DFT results

r²SCAN run on L12 In3Th finished: K_0 = 72 GPa
r²SCAN run on β-MoB2 [R-3m] finished: K_0 = 312 GPa [measured: bulk modulus 296 GPa (powder, synchrotron XRD in diamond anvil cell)]
r²SCAN run on ZnBe3O4 (zinc beryllium oxide) [I-42m] finished: K_0 = 202 GPa
r²SCAN run on Hf4Ga2N (hafnium gallium nitride) [P4/mmm] finished: K_0 = 137 GPa
r²SCAN run on La2Co3Si5 (lanthanum cobalt silicide) [Ibam] finished: K_0 = 126 GPa
r²SCAN run on Y-Hf-Al compound YHf8Al3 [P4/mmm] finished: K_0 = 101 GPa
r²SCAN run on CaTi3N4 (calcium titanium nitride) [R-3m] finished: K_0 = 238 GPa
r²SCAN run on V2WCo [P4/mmm] finished: K_0 = 226 GPa
r²SCAN run on Ta-Ni-Be compound Ta2Ni3Be [P63/mmc] finished: K_0 = 225 GPa
r²SCAN run on B2 AlCo [Pm-3m] finished: K_0 = 177 GPa [measured: bulk modulus 162 GPa]
r²SCAN run on Ta4OsC3 (tantalum osmium carbide) [P63/mmc] finished: K_0 = 315 GPa
r²SCAN run on Zr-Ni-Ru-Be compound ZrNi2RuBe2 [Cmmm] finished: K_0 = 189 GPa
r²SCAN run on LiZnBe5BO8 [P-42m] finished: K_0 = 206 GPa
r²SCAN run on Ta7C3 (tantalum carbide) [P63] finished: K_0 = 261 GPa
GGA-PBEsol run on Os2ReVTi8B12 [Pmmm] finished: K_0 = 274 GPa
r²SCAN run on ZrTa2C2 (zirconium tantalum carbide) [Immm] finished: K_0 = 218 GPa
r²SCAN+rVV10 run on Nb3N2 (niobium nitride) [Pbcn] finished: K_0 = 282 GPa
r²SCAN run on ScHTe [P63/mmc] finished: K_0 = 79 GPa
r²SCAN run on Ta-Al compound TaAl [R-3m] finished: K_0 = 175 GPa
r²SCAN+rVV10 run on LaSBr [Pnma] finished: K_0 = 60 GPa
r²SCAN+rVV10 run on La2CBr [R-3m] finished: K_0 = 67 GPa
r²SCAN run on ordered Cd1.5Zn6.5OS7 [P-4m2] finished: K_0 = 80 GPa
r²SCAN run on InSnTe2 (indium tin telluride) [P4/mmm] finished: K_0 = 44 GPa
r²SCAN+rVV10 run on ordered Hg0.875Cd0.125In0.125Ga1.875O4 [R3m] finished: K_0 = 178 GPa
r²SCAN run on Ta-Au-In compound Ta6AuIn [P4/mmm] finished: K_0 = 186 GPa
r²SCAN run on W-Cr compound W4Cr [I4/mmm] finished: K_0 = 309 GPa
r²SCAN run on Nb3SnP2 [P-6m2] finished: K_0 = 163 GPa
r²SCAN run on PbSb2O6 [P-31m] finished: K_0 = 106 GPa
r²SCAN run on LaBN2 [R-3c] finished: K_0 = 144 GPa
r²SCAN run on PbYTaO6 (lead yttrium tantalum oxide) [P21/c] finished: K_0 = 129 GPa
r²SCAN run on KTaO3 [Fd-3m] finished: K_0 = 137 GPa [measured: KTaO3 (cubic perovskite, Pm-3m): bulk modulus 235 GPa (adiabatic)]
r²SCAN run on Mn4Fe3B4 (manganese iron boride) [P-4m2] finished: K_0 = 208 GPa